{"compound": "YSiH", "space_group": "Cmcm", "method": "r²SCAN", "lowest principal value of ρ_e-ph at room temperature from the r2SCAN functional [μΩ·cm]": 11.68}
{"compound": "ScTiCN", "space_group": "No. 160", "method": "r²SCAN", "lowest principal value of ρ_e-ph at room temperature from the r2SCAN functional [μΩ·cm]": 40.10, "ρ_max/ρ_min over crystal directions in r2SCAN": 1.1, "electrical resistivity due to phonon scattering at 77 K, calculated with Ziman's formula and the r2SCAN functional [μΩ·cm]": 3.04, "relative temperature coefficient of the electron-phonon resistivity, d(ln ρ)/dT, at room temperature [% per K]": 0.46, "Drude relaxation time at room temperature (r2SCAN) [fs]": 16.7, "r2SCAN plasma frequency [eV]": 2.62}
{"compound": "ordered ScMgCd1.5Zn0.5", "space_group": "No. 115", "method": "r²SCAN", "lowest principal value of ρ_e-ph at room temperature from the r2SCAN functional [μΩ·cm]": 11.22, "ρ_max/ρ_min over crystal directions in r2SCAN": 1.1, "electrical resistivity due to phonon scattering at 77 K, calculated with Ziman's formula and the r2SCAN functional [μΩ·cm]": 2.10, "phonon-limited temperature coefficient of resistivity α (r2SCAN, 300 K) [% per K]": 0.356, "τ_Drude(300 K) [fs]": 17.4, "r2SCAN plasma frequency [eV]": 4.85}
{"compound": "KCo2As2", "space_group": "No. 139", "method": "r²SCAN", "lowest principal value of ρ_e-ph at room temperature from the r2SCAN functional [μΩ·cm]": 16.50}
{"compound": "CaBeSi", "space_group": "P-6m2", "method": "r²SCAN", "lowest principal value of ρ_e-ph at room temperature from the r2SCAN functional [μΩ·cm]": 29.34, "ρ_max/ρ_min over crystal directions in r2SCAN": 1.77, "electrical resistivity due to phonon scattering at 77 K, calculated with Ziman's formula and the r2SCAN functional [μΩ·cm]": 3.05, "phonon-limited temperature coefficient of resistivity α (r2SCAN, 300 K) [% per K]": 0.43, "Drude relaxation time at room temperature (r2SCAN) [fs]": 12.4, "r2SCAN plasma frequency [eV]": 3.39}
{"compound": "K3Ba2Cu2", "space_group": "P-6m2", "method": "r²SCAN", "lowest principal value of ρ_e-ph at room temperature from the r2SCAN functional [μΩ·cm]": 16.66, "ρ_max/ρ_min over crystal directions in r2SCAN": 1.74, "electrical resistivity due to phonon scattering at 77 K, calculated with Ziman's formula and the r2SCAN functional [μΩ·cm]": 4.29, "phonon-limited temperature coefficient of resistivity α (r2SCAN, 300 K) [% per K]": 0.34, "Drude relaxation time at room temperature (r2SCAN) [fs]": 25.1, "r2SCAN plasma frequency [eV]": 3.17}
{"compound": "NiPdBe2", "space_group": "No. 123", "method": "r²SCAN", "lowest principal value of ρ_e-ph at room temperature from the r2SCAN functional [μΩ·cm]": 6.58, "ρ_max/ρ_min over crystal directions in r2SCAN": 1.51, "electrical resistivity due to phonon scattering at 77 K, calculated with Ziman's formula and the r2SCAN functional [μΩ·cm]": 0.79, "phonon-limited temperature coefficient of resistivity α (r2SCAN, 300 K) [% per K]": 0.42, "Drude relaxation time at room temperature (r2SCAN) [fs]": 17.6, "r2SCAN plasma frequency [eV]": 6.13}
{"compound": "LuCuSi", "space_group": "No. 187", "method": "r²SCAN", "lowest principal value of ρ_e-ph at room temperature from the r2SCAN functional [μΩ·cm]": 24.56, "ρ_max/ρ_min over crystal directions in r2SCAN": 1.34, "electrical resistivity due to phonon scattering at 77 K, calculated with Ziman's formula and the r2SCAN functional [μΩ·cm]": 5.53, "phonon-limited temperature coefficient of resistivity α (r2SCAN, 300 K) [% per K]": 0.36, "Drude relaxation time at room temperature (r2SCAN) [fs]": 5.5, "r2SCAN plasma frequency [eV]": 5.51}
{"compound": "CaZnSi", "space_group": "No. 194", "method": "r²SCAN", "lowest principal value of ρ_e-ph at room temperature from the r2SCAN functional [μΩ·cm]": 67.25, "ρ_max/ρ_min over crystal directions in r2SCAN": 1.88, "electrical resistivity due to phonon scattering at 77 K, calculated with Ziman's formula and the r2SCAN functional [μΩ·cm]": 10.64, "relative temperature coefficient of the electron-phonon resistivity, d(ln ρ)/dT, at room temperature [% per K]": 0.37, "Drude relaxation time at room temperature (r2SCAN) [fs]": 27.3, "r2SCAN plasma frequency [eV]": 1.50}
{"compound": "HoCuAl2", "space_group": "No. 166", "method": "r²SCAN", "lowest principal value of ρ_e-ph at room temperature from the r2SCAN functional [μΩ·cm]": 30.77, "ρ_max/ρ_min over crystal directions in r2SCAN": 1.96, "phonon-limited electrical resistivity at 77 K from the Ziman formula [μΩ·cm]": 5.94, "phonon-limited temperature coefficient of resistivity α (r2SCAN, 300 K) [% per K]": 0.367, "Drude relaxation time at room temperature (r2SCAN) [fs]": 9.8, "r2SCAN plasma frequency [eV]": 3.69}
{"compound": "MgNi2Si", "space_group": "No. 225", "method": "r²SCAN", "lowest principal value of ρ_e-ph at room temperature from the r2SCAN functional [μΩ·cm]": 9.64, "ρ_max/ρ_min over crystal directions in r2SCAN": 1, "electrical resistivity due to phonon scattering at 77 K, calculated with Ziman's formula and the r2SCAN functional [μΩ·cm]": 1.60, "phonon-limited temperature coefficient of resistivity α (r2SCAN, 300 K) [% per K]": 0.362, "Drude relaxation time at room temperature (r2SCAN) [fs]": 10.9, "r2SCAN plasma frequency [eV]": 6.81}
{"compound": "CaF2-type NiSi2", "method": "r²SCAN", "lowest principal value of ρ_e-ph at room temperature from the r2SCAN functional [μΩ·cm]": 11.69, "ρ_max/ρ_min over crystal directions in r2SCAN": 1, "electrical resistivity due to phonon scattering at 77 K, calculated with Ziman's formula and the r2SCAN functional [μΩ·cm]": 1.43, "phonon-limited temperature coefficient of resistivity α (r2SCAN, 300 K) [% per K]": 0.39, "Drude relaxation time at room temperature (r2SCAN) [fs]": 14.6, "r2SCAN plasma frequency [eV]": 5.36, "experiment": "plasma energy = 4.6 eV (Drude fit to optical constants)"}
{"compound": "PtCd4", "space_group": "No. 229", "method": "r²SCAN", "lowest principal value of ρ_e-ph at room temperature from the r2SCAN functional [μΩ·cm]": 26.38, "ρ_max/ρ_min over crystal directions in r2SCAN": 1, "electrical resistivity due to phonon scattering at 77 K, calculated with Ziman's formula and the r2SCAN functional [μΩ·cm]": 5.71, "phonon-limited temperature coefficient of resistivity α (r2SCAN, 300 K) [% per K]": 0.34, "Drude relaxation time at room temperature (r2SCAN) [fs]": 28.6, "r2SCAN plasma frequency [eV]": 2.55}
{"compound": "CsCl-type LaIn", "space_group": "No. 221", "method": "r²SCAN", "lowest principal value of ρ_e-ph at room temperature from the r2SCAN functional [μΩ·cm]": 45.89}
{"compound": "LiPdH", "space_group": "No. 123", "method": "r²SCAN", "lowest principal value of ρ_e-ph at room temperature from the r2SCAN functional [μΩ·cm]": 2.76, "ρ_max/ρ_min over crystal directions in r2SCAN": 1.71, "electrical resistivity due to phonon scattering at 77 K, calculated with Ziman's formula and the r2SCAN functional [μΩ·cm]": 0.37, "phonon-limited temperature coefficient of resistivity α (r2SCAN, 300 K) [% per K]": 0.537, "Drude relaxation time at room temperature (r2SCAN) [fs]": 28.1, "r2SCAN plasma frequency [eV]": 6.76}
{"compound": "Ti2BeAlB", "space_group": "No. 38", "method": "r²SCAN", "lowest principal value of ρ_e-ph at room temperature from the r2SCAN functional [μΩ·cm]": 15.71, "ρ_max/ρ_min over crystal directions in r2SCAN": 2.22, "electrical resistivity due to phonon scattering at 77 K, calculated with Ziman's formula and the r2SCAN functional [μΩ·cm]": 1.57, "relative temperature coefficient of the electron-phonon resistivity, d(ln ρ)/dT, at room temperature [% per K]": 0.45, "Drude relaxation time at room temperature (r2SCAN) [fs]": 19.8, "r2SCAN plasma frequency [eV]": 3.40}
{"compound": "Nb2Be3B", "space_group": "No. 187", "method": "r²SCAN", "lowest principal value of ρ_e-ph at room temperature from the r2SCAN functional [μΩ·cm]": 12.25, "ρ_max/ρ_min over crystal directions in r2SCAN": 1.27, "electrical resistivity due to phonon scattering at 77 K, calculated with Ziman's formula and the r2SCAN functional [μΩ·cm]": 1.18, "relative temperature coefficient of the electron-phonon resistivity, d(ln ρ)/dT, at room temperature [% per K]": 0.45, "Drude relaxation time at room temperature (r2SCAN) [fs]": 13.9, "r2SCAN plasma frequency [eV]": 4.96}
{"compound": "YAlC", "space_group": "No. 63", "method": "r²SCAN", "lowest principal value of ρ_e-ph at room temperature from the r2SCAN functional [μΩ·cm]": 14.40}
{"compound": "LiRh4AlGe2", "space_group": "No. 166", "method": "r²SCAN", "lowest principal value of ρ_e-ph at room temperature from the r2SCAN functional [μΩ·cm]": 9.85, "ρ_max/ρ_min over crystal directions in r2SCAN": 1.11, "phonon-limited electrical resistivity at 77 K from the Ziman formula [μΩ·cm]": 1.56, "phonon-limited temperature coefficient of resistivity α (r2SCAN, 300 K) [% per K]": 0.365, "Drude relaxation time at room temperature (r2SCAN) [fs]": 22.7, "r2SCAN plasma frequency [eV]": 4.60}
{"compound": "LaAuSb2", "space_group": "No. 129", "method": "r²SCAN", "lowest principal value of ρ_e-ph at room temperature from the r2SCAN functional [μΩ·cm]": 32.39}
{"compound": "NaCl-type ScBi", "method": "r²SCAN", "lowest principal value of ρ_e-ph at room temperature from the r2SCAN functional [μΩ·cm]": 19.57}
{"compound": "Ni3In2S2", "space_group": "No. 166", "method": "r²SCAN", "lowest principal value of ρ_e-ph at room temperature from the r2SCAN functional [μΩ·cm]": 20.55}
{"compound": "LaRhC2", "space_group": "Amm2", "method": "r²SCAN", "lowest principal value of ρ_e-ph at room temperature from the r2SCAN functional [μΩ·cm]": 73.09, "ρ_max/ρ_min over crystal directions in r2SCAN": 1.58, "electrical resistivity due to phonon scattering at 77 K, calculated with Ziman's formula and the r2SCAN functional [μΩ·cm]": 9.58, "phonon-limited temperature coefficient of resistivity α (r2SCAN, 300 K) [% per K]": 0.418, "Drude relaxation time at room temperature (r2SCAN) [fs]": 23.9, "r2SCAN plasma frequency [eV]": 1.54}
{"compound": "Ti2NbB4", "space_group": "Immm", "method": "r²SCAN", "lowest principal value of ρ_e-ph at room temperature from the r2SCAN functional [μΩ·cm]": 10.14}
{"compound": "beta1-NiZn", "space_group": "P4/mmm", "method": "r²SCAN", "lowest principal value of ρ_e-ph at room temperature from the r2SCAN functional [μΩ·cm]": 2.55, "ρ_max/ρ_min over crystal directions in r2SCAN": 1.95, "electrical resistivity due to phonon scattering at 77 K, calculated with Ziman's formula and the r2SCAN functional [μΩ·cm]": 0.59, "phonon-limited temperature coefficient of resistivity α (r2SCAN, 300 K) [% per K]": 0.361, "τ_Drude(300 K) [fs]": 31.0, "r2SCAN plasma frequency [eV]": 6.47}
{"compound": "Sc3Be2Si2As", "space_group": "P-6m2", "method": "r²SCAN", "lowest principal value of ρ_e-ph at room temperature from the r2SCAN functional [μΩ·cm]": 18.50, "ρ_max/ρ_min over crystal directions in r2SCAN": 3.12, "electrical resistivity due to phonon scattering at 77 K, calculated with Ziman's formula and the r2SCAN functional [μΩ·cm]": 1.85, "relative temperature coefficient of the electron-phonon resistivity, d(ln ρ)/dT, at room temperature [% per K]": 0.42, "Drude relaxation time at room temperature (r2SCAN) [fs]": 25.6, "r2SCAN plasma frequency [eV]": 2.83}
{"compound": "CrB-type HfAl", "space_group": "Cmcm", "method": "r²SCAN", "lowest principal value of ρ_e-ph at room temperature from the r2SCAN functional [μΩ·cm]": 14.76, "ρ_max/ρ_min over crystal directions in r2SCAN": 2.79, "phonon-limited electrical resistivity at 77 K from the Ziman formula [μΩ·cm]": 4.54, "phonon-limited temperature coefficient of resistivity α (r2SCAN, 300 K) [% per K]": 0.357, "Drude relaxation time at room temperature (r2SCAN) [fs]": 8.5, "r2SCAN plasma frequency [eV]": 4.82}
{"compound": "SrZnAl2Si", "space_group": "No. 107", "method": "r²SCAN", "lowest principal value of ρ_e-ph at room temperature from the r2SCAN functional [μΩ·cm]": 22.74, "ρ_max/ρ_min over crystal directions in r2SCAN": 3.5, "phonon-limited electrical resistivity at 77 K from the Ziman formula [μΩ·cm]": 4.01, "phonon-limited temperature coefficient of resistivity α (r2SCAN, 300 K) [% per K]": 0.38, "Drude relaxation time at room temperature (r2SCAN) [fs]": 11.1, "r2SCAN plasma frequency [eV]": 3.84}
{"compound": "RbK3BH4", "space_group": "No. 115", "method": "r²SCAN", "lowest principal value of ρ_e-ph at room temperature from the r2SCAN functional [μΩ·cm]": 11.01, "ρ_max/ρ_min over crystal directions in r2SCAN": 303.25, "electrical resistivity due to phonon scattering at 77 K, calculated with Ziman's formula and the r2SCAN functional [μΩ·cm]": 3.79, "phonon-limited temperature coefficient of resistivity α (r2SCAN, 300 K) [% per K]": 0.34, "Drude relaxation time at room temperature (r2SCAN) [fs]": 44.1, "r2SCAN plasma frequency [eV]": 2.60}
{"compound": "LiPd2In", "space_group": "No. 139", "method": "r²SCAN", "lowest principal value of ρ_e-ph at room temperature from the r2SCAN functional [μΩ·cm]": 2.98, "ρ_max/ρ_min over crystal directions in r2SCAN": 2.1, "electrical resistivity due to phonon scattering at 77 K, calculated with Ziman's formula and the r2SCAN functional [μΩ·cm]": 0.82, "phonon-limited temperature coefficient of resistivity α (r2SCAN, 300 K) [% per K]": 0.361, "Drude relaxation time at room temperature (r2SCAN) [fs]": 23.0, "r2SCAN plasma frequency [eV]": 6.82}
{"compound": "NaPtP", "space_group": "No. 198", "method": "r²SCAN", "lowest principal value of ρ_e-ph at room temperature from the r2SCAN functional [μΩ·cm]": 46.83, "ρ_max/ρ_min over crystal directions in r2SCAN": 1, "electrical resistivity due to phonon scattering at 77 K, calculated with Ziman's formula and the r2SCAN functional [μΩ·cm]": 7.83, "relative temperature coefficient of the electron-phonon resistivity, d(ln ρ)/dT, at room temperature [% per K]": 0.37, "Drude relaxation time at room temperature (r2SCAN) [fs]": 12.3, "r2SCAN plasma frequency [eV]": 2.91}
{"compound": "Ti2P", "space_group": "No. 189", "method": "r²SCAN", "lowest principal value of ρ_e-ph at room temperature from the r2SCAN functional [μΩ·cm]": 131.07}